## GaO3Sc in P63/mmc, no. 194
rSCAN results
remark: doubtful: it includes the strain energy of another functional's geometry
ΔE relative to C2/m: -82.39 meV per atom

## O3-type sodium thiochromite in R-3m, no. 166
GGA-PBE results
lowest zone-center optical phonon frequency (negative if imaginary): 154.2 cm^-1

## ordered BaZr0.5Ti0.5O3 in Fm-3m, no. 225
DFT-LDA results
cell volume per atom: 13.2 Å³ per atom

## 21R-carborundum, uniaxially strained by +4.5% along [1-100], zero transverse strain
GGA-PBEsol results
direction-averaged hole mass mh (harmonic mean): 0.548 mₑ
ΔE vs. the undeformed cell: 30.24 meV per atom
uniaxial stress σ (positive in tension): 20.21 GPa
expt.: unstrained SiC (α, P63mc): hole mass 1 m_e (weighted average)

## CoCu2Ni3Sn2 in Pm, no. 6, +0.8% (010) biaxial strain
GGA-PBEsol results
maximum distance from Sn to its first-shell neighbors: 2.710 Å
εzz (z normal to the (010) plane): -0.699 %

## beta-zirconium chloronitride, at 1.5 GPa
DFT-LDA results
computed bandgap energy: 1.67 eV
expt.: ZrNCl (R-3m) at ambient pressure: band gap 3.0 eV

## CdLiO4P in I-4, no. 82, +0.8% (110) biaxial strain
PBE+D3(BJ) results
computed minimum direct band gap: 3.688 eV

## cristobalite-type boron arsenate in I-4, no. 82
GGA-PBEsol results
lattice parameter along the a axis: 4.522 Å
unit-cell parameter c: 6.814 Å
crystallographic density Dx: 3.569 g/cc
average nearest-neighbor distance: 1.515 Å
shortest B nearest-neighbour distance: 1.473 Å
maximum distance from B to its first-shell neighbors: 1.473 Å
expt.: a = 4.468, c = 6.81 Å (H0_7), density 3.64 g/cm³

## N6Nb5 in P63/mcm, no. 193
DFT-LDA results
lattice parameter along the a axis: 5.154 Å
unit-cell parameter c: 10.26 Å
crystallographic density Dx: 7.715 g/cc
average nearest-neighbor distance: 2.129 Å
expt.: a = 5.193, c = 10.38 Å (diffraction)

## CrVO4 in I41md, +2.25% shear strain between [100] and [001]
DFT-LDA results
maximum atom-resolved spin moment: 2.605 μB
expt.: unstrained CrVO4 (CrVO4 type, Cmcm): ordered moment 2.1 μB (for Cr, neutron diffraction)

## ZrMoS3Te in P3m1
PBE+D3(BJ) results
crystallographic density Dx: 5.574 g/cc
average nearest-neighbor distance: 2.544 Å
lattice parameter along the a axis: 3.319 Å
unit-cell parameter c: 12.83 Å
mean bond length between the Zr site and its 3 nearest neighbours: 2.485 Å

## GeIn3S7Sb in P3m1, no. 156
rVV10 results
crystallographic density Dx: 4.541 g/cc
average nearest-neighbor distance: 2.655 Å
lattice parameter along the a axis: 3.905 Å
unit-cell parameter c: 21.14 Å
mean bond length between the In site and its 6 nearest neighbours: 2.725 Å

## Li2GaAlO4 in C2/m, -3% biaxial strain in the (010) plane
HSE06@PBE results
computed minimum direct band gap: 7.000 eV

## B2CrFe in Pmc21, no. 26
GGA-PBEsol results
net magnetic moment μ: 0.47 μB per atom

## NaCrSn2O6 in C2/c
PBE+U results
maximum atom-resolved spin moment: 2.970 μB

## ordered Sn0.5Ge0.5Se, sheet, strained +2% along both in-plane axes
PET-OMAD-S (machine-learned potential) results
lowest zone-center optical phonon frequency (negative if imaginary): 59.43 cm^-1

## CdCrMnO4 in C2/c, no. 15, applied [100]–[010] shear of +5.4%
GGA-PBEsol results
net magnetic moment μ: 0.00 μB per atom

## HfN2V in P-6m2, no. 187
GGA-PBE results
elastic stiffness c13: 146.6 GPa
elastic stiffness c33: 578.0 GPa
elastic stiffness c44: 106.9 GPa
ν (Hill average): 0.280
isotropic aggregate VP: 6.603 km/s
transverse acoustic velocity vT in polycrystalline form: 3.652 km/s

## double perovskite strontium magnesium tungstate in I4/m, no. 87, +0.5% axial strain in the [001] direction
GGA-PBE results
remark: doubtful
electron effective mass: 1.26 mₑ

## GaLu3O6 in Cm, no. 8
GGA-PBEsol results
remark: without LO-TO splitting
highest Γ-point phonon frequency: 671 cm^-1

## AlBiInP in R3m, no. 160, -1.5% (0001) biaxial strain
GGA-PBEsol results
computed bandgap energy: 0.00 eV

## AlHfLuO5 in Amm2, no. 38, at 4 GPa
GGA-PBEsol results
cell volume per atom: 12.6 Å³ per atom

## Cr2I2OTe in Pmm2, no. 25
r2SCAN+rVV10 results
cell volume per atom: 25.5 Å³ per atom

## 2H-cadmium diiodide
rVV10 results
crystallographic density Dx: 5.550 g/cc
average nearest-neighbor distance: 3.043 Å
lattice parameter along the a axis: 4.312 Å
unit-cell parameter c: 6.804 Å
shortest Cd–X distance (X any atom): 3.043 Å
expt.: density 5.67 g/cm³ (α (C6)), a = 4.24, c = 6.835 Å (α (C6))